crystal	symmetry	case	theory	electron work function [eV]	measured
Sc2ZrN3	Immm	(105) surface	r2SCAN meta-GGA	1.85	-
Ta2Ga	No. 140	(112) face	r2SCAN meta-GGA	4.15	-
LiRh2Ge	No. 225	(110) face	r2SCAN meta-GGA	4.17	-
MnFe2Ga3	No. 123	(103) face	r2SCAN meta-GGA	4.55	-
CaNi2SiP	P4/nmm	(201) surface, no spin	r2SCAN meta-GGA	3.68	-
KRhCd3	Imma	(100) surface	r²SCAN+rVV10	3.48	-
AlGeO2	R-3m	(01-12) surface	r2SCAN meta-GGA	4.13	-
HfZrN2	R-3m	(10-17) surface	r²SCAN+rVV10	2.91	-
ScNi	No. 221	(211) face, spin-restricted	r2SCAN meta-GGA	3.30	-
Y2AgTl	No. 225	(331) face	r2SCAN meta-GGA	3.40	-
HfTi5N6	No. 12	(10-1) face	r2SCAN meta-GGA	2.61	-
HgIn2Te	No. 166	(10-17) face	r²SCAN+rVV10	4.11	-
Hf3Zn4Ga4	No. 71	(110) face	r2SCAN meta-GGA	4.37	-
Fe5Ga2Si	No. 139	(101) face	r2SCAN meta-GGA	4.40	-
Zr2Ni7	No. 12	(011) face, spin-restricted	r2SCAN meta-GGA	4.21	-
MnPd3Cu4	Immm	(114) surface	r2SCAN meta-GGA	4.72	-
KAu2Zn2	I4/mmm	(001) surface	r²SCAN+rVV10	2.47	-
Zr6N	No. 162	(2-1-12) face	r²SCAN+rVV10	3.29	-
Cu3Sn4	No. 12	(40-1) face	r2SCAN meta-GGA	4.29	-
BaRh2P2	No. 139	(105) face	r2SCAN meta-GGA	2.93	-
Ca3Pt2Cu	No. 62	(101) face	r2SCAN meta-GGA	2.72	-
Mg2In5	No. 15	(31-2) face	r2SCAN meta-GGA	3.81	-
Ni6ZnGa8	No. 148	(11-20) face, spin-restricted	r2SCAN meta-GGA	4.45	-
perovskite SrIrO3	-	(121) face	r2SCAN meta-GGA	4.81	SrIrO3 (orthorhombic perovskite, Pnma): work function 5.3 eV (film, XPS secondary electron cut-off)
A15 Mo3Os	Pm-3n	(310) surface	r²SCAN+rVV10	4.52	-
Sc6Se2S3	C2/m	(131) surface	r2SCAN meta-GGA	2.91	-
AuZnAl	No. 70	(100) face	r2SCAN meta-GGA	4.49	-
CaAu3Sn2	No. 12	(201) face	r2SCAN meta-GGA	4.30	-
PtCd2In	No. 194	(11-26) face	RPBE	3.87	-
GdPd3	No. 221	(111) face	r2SCAN meta-GGA	3.95	-
SrNi2Si2N	I4/mmm	(101) surface, no spin	r2SCAN meta-GGA	2.29	-
Y3Pd2	No. 148	(10-10) face	r2SCAN meta-GGA	3.28	-